DFT results

Compound  Symmetry  Case  experimental value  Method  Remark  Result
cubic TiRuIrIn  No. 216  -  -  LDA  -  atomic volume 14.9 Å3/atom
K2NiF4-type Ca2SiO4  I4/mmm  +3% biaxial strain in the (100) plane  -  GGA-PBEsol  -  strain-induced change in total energy 18.01 meV atom⁻¹; average of the two in-plane principal stresses (tension taken as positive) 8.725 GPa
monoclinic BaNbP<sub>2</sub>O<sub>8</sub>  No. 12  -  -  MACE-MPA-0 (machine-learned potential)  -  K<sub>0</sub> 61 GPa
hexagonal ordered Mg<sub>0.75</sub>Zn<sub>0.25</sub>O  No. 187  +1.5% biaxial strain in the (0001) plane, other dimensions held  -  r²SCAN  -  strain-induced change in total energy 4.630 meV atom⁻¹; average of the two in-plane principal stresses (tension taken as positive) 4.589 GPa
trigonal LiInAs  No. 164  -  -  GGA-PBEsol  -  atomic volume 22.5 Å3/atom
orthorhombic FrMnBr<sub>2</sub>Cl  No. 63  -  -  optB86b-vdW+U  not the ground state; doubtful: it includes the strain energy of another functional's geometry  formation energy referenced to the P63/mmc phases of FrMnCl<sub>3</sub> and FrMnBr<sub>3</sub> 3.268 meV atom⁻¹
monoclinic Cs<sub>2</sub>KLa<sub>3</sub>Te<sub>6</sub>  No. 12  -  -  r2SCAN+D3(BJ)  -  E<sub>f</sub> -1.75 eV atom⁻¹
tetragonal La<sub>2</sub>Zn<sub>2</sub>PSbO<sub>2</sub>  No. 99  +3% uniaxial strain along [100], other dimensions held  -  GAM  -  strain-induced change in total energy 5.938 meV atom⁻¹; tension-positive uniaxial stress 3.494 GPa
VWRhAu  Pmmm  -  -  mBEEF  -  E<sub>f</sub> -0.12 eV atom⁻¹
cubic Cs<sub>3</sub>TeO<sub>4</sub>H  No. 215  -  -  r²SCAN  -  E<sub>f</sub> -1.24 eV atom⁻¹
rhombohedral ordered Hg<sub>0.2</sub>Cd<sub>0.8</sub>S<sub>0.2</sub>Te<sub>0.8</sub>  No. 160  +1.6% biaxial strain in the (0001) plane  -  r²SCAN  -  unit cell dimension a 4.620 angstrom; lattice parameter c 54.92 angstrom; density ρ 5.853 g cm⁻³; mean distance to the closest neighbouring atom 2.766 angstrom; minimum first-shell distance around Hg 2.835 angstrom; longest center-to-vertex distance in the Hg coordination polyhedron 2.840 angstrom
trigonal BaCaOsO<sub>6</sub>  No. 143  -  -  r2SCAN+D3(BJ)-ATM  doubtful: it includes the strain energy of another functional's geometry  E<sub>f</sub> -2.08 eV atom⁻¹
monoclinic In<sub>5</sub>GaAsPSb<sub>4</sub>  No. 8  -  -  r2SCAN+D3(BJ)  -  atomic volume 30.8 Å3/atom
TiMo2Sb  P42/mmc  -  -  SevenNet-0 (machine-learned potential)  -  K<sub>0</sub> 205 GPa
monoclinic VF<sub>2</sub>Cl<sub>2</sub>  No. 13  at 4.5 GPa  -  r²SCAN  -  max. atomic spin moment m<sub>s</sub> 0.905 μ_B
gamma-trigermanium tetranitride  -  +2% uniaxial strain along [001], other dimensions held  unstrained Ge3N4 (Fd-3m): highest zone-centre phonon 854 cm⁻¹ (polycrystal, Raman)  PET-OMAD-S (machine-learned potential)  without LO-TO splitting  maximum zone-center phonon frequency (no LO-TO splitting) 794 cm⁻¹
wolframite-type magnesium wolframate  No. 13  +1% biaxial strain in the (001) plane  unstrained MgWO4 (P2/c): volume 11.00 Å³/atom (diffraction)  r²SCAN  -  atomic volume 11.1 Å3/atom
monoclinic ordered Mg<sub>0.2</sub>Zn<sub>0.8</sub>S<sub>0.6</sub>Te<sub>0.4</sub>  No. 8  -  -  SevenNet-0 (machine-learned potential)  -  K<sub>0</sub> 52 GPa
trigonal InGa<sub>5</sub>As<sub>5</sub>Sb  No. 156  -  -  GFN1-xTB (tight binding)  -  atomic volume 25.0 Å3/atom
orthorhombic ordered Ba<sub>0.5</sub>Sr<sub>0.5</sub>PdSiGe<sub>2</sub>  No. 38  -  -  HSE12+SOC  -  DOS within ~0.4 eV of E<sub>F</sub> 0.292 states/eV per atom
SrCuNiZn2  Cmcm  -  -  GGA-PBEsol  -  atomic volume 17.6 Å3/atom
trigonal In<sub>4</sub>Al<sub>2</sub>PSb<sub>5</sub>  No. 156  -  -  r2SCAN+SOC  -  atomic volume 31.6 Å3/atom
tetragonal ordered Hf<sub>1.5</sub>Zr<sub>0.5</sub>Sn  No. 115  -1% biaxial strain in the (001) plane  -  PET-OMat-S (machine-learned potential)  -  lowest Γ-point phonon frequency excluding acoustic modes (imaginary reported as negative) 59.46 cm⁻¹
tetragonal ZrMoN  No. 129  -  -  GGA-PBEsol  -  K<sub>0</sub> 263 GPa
cubic BaCaAuP  No. 216  -  -  r²SCAN  -  E<sub>f</sub> -0.98 eV atom⁻¹
KLaS2  P63/mmc  -  -  r2SCAN+D3(BJ)-ATM  -  lowest Γ-point phonon frequency excluding acoustic modes (imaginary reported as negative) 38.79 cm⁻¹; ε<sub>∞</sub> (isotropic average) 4.380; mean long-wavelength refractive index 2.093; n<sub>e</sub> − n<sub>o</sub> -0.253
Cs2KAlCl6  Fm-3m  -  -  r²SCAN  without LO-TO splitting  maximum zone-center phonon frequency (no LO-TO splitting) 337 cm⁻¹
tetragonal CsLiOsO<sub>4</sub>  No. 82  -  -  r2SCAN+D3(BJ)  -  atomic volume 20.8 Å3/atom
Rb2SF4Cl2  I4/m  -  -  r²SCAN  -  atomic volume 24.2 Å3/atom
Zr2FeHg  P4/mmm  -  -  PET-OMat-S (machine-learned potential)  -  atomic volume 19.1 Å3/atom
rhombohedral Cd<sub>4</sub>MnSeTe<sub>4</sub>  No. 160  -  -  GGA-PBEsol  not the ground state  E<sub>f</sub> -0.31 eV atom⁻¹
orthorhombic GeSi<sub>5</sub>  No. 44  -  -  GFN1-xTB (tight binding)  -  atomic volume 22.4 Å3/atom